Simulation summary

crystal & space group & system & theory & remark & result & observed \\
\hline
TlGa$_3$Al$_2$As$_6$ & P3m1 & constrained to the TlGa$_3$Al$_2$P$_6$ lattice & HISS & - & theoretical bandgap 1.16 eV & - \\
CaMg$_5$P$_4$ & P$\bar{3}$m1 & +0.8% biaxial strain parallel to (0001) & DFT-HSE06 & - & volume 20.7 Å³ per atom & - \\
Zn$_2$SnO$_4$ & Pbam & - & DFT-r2SCAN & without LO-TO splitting & highest Γ-point phonon frequency 687 1/cm & Zn2SnO4 (inverse spinel, Fd-3m): highest zone-centre phonon = 667 cm⁻¹ (ceramic, 300 K, Raman spectroscopy) \\
Na$_2$PdH$_6$ & Fm$\bar{3}$m & +3% [001] uniaxial strain, lateral dimensions fixed & MS0 & - & strain-induced change in total energy 1.197 meV atom⁻¹; uniaxial stress (tension positive) 1.549 GPa & - \\
LaYIrPd & F$\bar{4}$3m & - & DFT-PBEsol & - & mean density of states in a window of roughly ±0.2 eV centred on E$_F$ 0.591 states/eV per atom; mean Fermi velocity ⟨v$_F$⟩ 5.505 10⁵ m/s; polycrystalline shear modulus in the Voigt-Reuss-Hill approximation 29.12 GPa; aggregate Young's modulus Y (VRH) 80.09 GPa; C11 149.6 GPa; C12 85.39 GPa & - \\
TiAl3 & P63/mmc & - & AM05 & - & mean density of states in a window of roughly ±0.4 eV centred on E$_F$ 0.592 states/eV per atom & - \\
CsK$_2$BiF$_6$ & R3 & - & rMS-RPBEl & - & volume 23.9 Å³ per atom & - \\
CuAgZnGeS$_4$ & I$\bar{4}$ & - & DFT-PBEsol & - & volume 19.5 Å³ per atom & - \\
Pd2PtAl & P4/mmm & - & DFT (LDA) & - & E$_{form}$ -0.58 eV/atom & - \\
Mn$_4$Ni$_4$BiSb$_3$ & P$\bar{4}$3m & - & DFT-HSE06 & - & theoretical bandgap 0.00 eV & - \\
Cu$_4$Hg$_2$SiGeS$_8$ & Pm & +0.5% [100] uniaxial strain & DFT-PBEsol & - & theoretical direct band gap 0.287 eV & - \\
CsAlH$_4$ & F$\bar{4}$3m & - & SCAN+rVV10 & - & volume 20.2 Å³ per atom & - \\
Cd$_4$Pb$_2$Se$_3$STe$_2$ & C2 & - & DFT-HSE06 & - & min. optical phonon freq. at Γ (imag. as negative) 21.93 1/cm & - \\
MoSi2-type OsAl$_2$ & - & - & TM & - & volume 13.7 Å³ per atom & - \\
Li$_2$AlIrO$_4$ & P2/m & -2% biaxial strain parallel to (100) & MACE-MPA-0 (machine-learned potential) & - & volume 8.8 Å³ per atom & - \\
YZnAs & P$\bar{6}$m2 & - & DFT-PBEsol & - & volume 19.3 Å³ per atom & - \\